GeSi3 [P-4m2] was studied in GW (G0W0 from PBE), where its calculated band gap equals 0.8 eV. Within DFT (r2SCAN), Al3N2P [P3m1] is found to have a calculated band gap of 0.0 eV. Within GLLB-SC, sinoite (Si2N2O) (+3% strain along the [010] axis, no transverse cell relaxation) is found to have a calculated band gap of 7.8 eV. rock-salt CaO [Fm-3m] was studied in DFT (r2SCAN), where its calculated band gap equals 4.2 eV. Experiment gives it a band gap of 7.0 eV. cubic ZnS was studied in DFT (LDA), where its calculated band gap equals 2.1 eV. Experiment gives it a band gap of 3.6 eV (sphalerite, at Γ). Within GW (G0W0 from PBE), rock-salt CaSe [Fm-3m] (+1% uniaxial strain along [001]) is found to have a calculated band gap of 3.6 eV. When unstrained CaSe (Fm-3m) is measured, the band gap is 3.85 eV. Within PBE0@PBE, KBr [Fm-3m] (keeping the KCl lattice) is found to have a calculated band gap of 6.9 eV. Experiment gives unstrained KBr (rock salt, Fm-3m) a band gap of 7.4 eV (mostly low-temperature values). B2PN [P-4m2] was studied in GW (G0W0 from PBE), where its calculated band gap equals 1.2 eV. GaInP2 [P3m1] (+2.4% uniaxial strain parallel to [0001]) was studied in GW (G0W0 from PBE), where its calculated band gap equals 1.3 eV. In the lab, unstrained GaInP2 (alloy, F-43m) shows a band gap of 1.9 eV (295 K). antifluorite K2Te was studied in GW (G0W0 from LDA), where its calculated band gap equals 3.6 eV. rutile RuO2 (+2.25% strain along the [110] axis, no transverse cell relaxation) was studied in DFT-PBEsol, where its calculated band gap equals 0.0 eV. When unstrained RuO2 (rutile, P42/mnm) is measured, the band gap is 0 eV (metallic, no gap). Within PW91, SnSi3 [P-4m2] (-2.4% strain along the [100] axis, no transverse cell relaxation) (remark: doubtful: the gap is so narrow that the bands may be crossed or inverted) is found to have a calculated band gap of 0.0 eV. B1 TiC (-1% uniaxial strain parallel to [111]) was studied in PW91, where its calculated band gap equals 0.0 eV. Na3As-type Li3P was studied in DFT-PBEsol, where its calculated band gap equals 0.6 eV. Within PBE+D3(BJ), B1 BeO is found to have a calculated band gap of 8.4 eV. As measured, BeO (P63mc) has a band gap of 10.6 eV. Within hybrid DFT (HSE06), antifluorite Rb2S (biaxially strained by +2.4% in the (110) plane, cell otherwise fixed) is found to have a calculated band gap of 2.9 eV. cadmoselite (CdSe) was studied in PBE0@PBE, where its calculated band gap equals 2.2 eV. In the lab, CdSe (P63mc) shows a band gap of 1.73 eV (wurtzite). Within HSEsol, PdSbS [P213] (keeping the NiSbS lattice) is found to have a calculated band gap of 0.0 eV. PtTiSi [F-43m] was studied in hybrid DFT (HSE06), where its calculated band gap equals 1.7 eV. Within B3LYP, half-Heusler CoTiSb [F-43m] is found to have a calculated band gap of 2.0 eV. Within HSE06@PBE, SrMg2Sb2 [P-3m1] is found to have a calculated band gap of 1.5 eV. chalcopyrite MgGeAs2 was studied in DFT (LDA), where its calculated band gap equals 0.7 eV. Within rSCAN, InB3P4 [P-43m] (remark: doubtful: the gap is so narrow that the bands may be crossed or inverted) is found to have a calculated band gap of 0.1 eV. Zn2STe [P-4m2] was studied in HSEsol, where its calculated band gap equals 1.8 eV. In experiments on ZnS0.5Te0.5 (alloy), the band gap is 2.36 eV.